Computed values

Within PBE, Ruddlesden-Popper Ba2ZrO4 (I4/mmm) is found to have a static permittivity of 40.4.
Li3VO4 (Pmn21) was studied in PBEsol, where its static permittivity equals 6.7. Measurements on Li3VO4 (Pmn21) find a static permittivity of 6.65 (powder, microwave dielectric measurement).
InGa2Al3N6 (P3m1) ((10-10) biaxial strain, ε = -1.6%) was studied in r2SCAN, where its static permittivity equals 9.2.
zinc-blende GaN (F-43m) (on the lattice of AlN) was studied in PBE+D3, where its static permittivity equals 9.2. In the lab, unstrained GaN (zincblende, F-43m) shows a static permittivity of 9.3.
Within r2SCAN+D4, GaAl4P4As (R3m) (pressurized to 8 GPa) is found to have a static permittivity of 9.6.
Within PBEsol, germanium dioxide (GeO2) (P6_422) (with the lattice vectors of TiO2) is found to have a static permittivity of 7.0. Measurements on unstrained GeO2 (P42/mnm) find a static permittivity of 14.5 (single crystal, in the basal plane, infrared reflectance).
Within PBEsol, AlInN2 (Cm) ((001) biaxial strain, ε = +1.5%) (remark: doubtful) is found to have a static permittivity of 11.2.
ScIn2GaN4 (P3m1) (pressurized to 5 GPa) was studied in PBE (remark: doubtful), where its static permittivity equals 12.8.
Within PBEsol, Cd2MgF6 (P-3m1) is found to have a static permittivity of 15.1.
alpha-alumina ((0001) biaxial strain, ε = -2.4%) was studied in PBE, where its static permittivity equals 9.9. In the lab, unstrained Al2O3 (corundum, R-3c) shows a static permittivity of 9.8 (possibly at 500 C).
GeSi3O8 (C2/m) (biaxially strained by +2% in the (100) plane, cell otherwise fixed) was studied in PBEsol, where its static permittivity equals 12.9.
Within PBE, ScAlP2 (P3m1) is found to have a static permittivity of 12.6.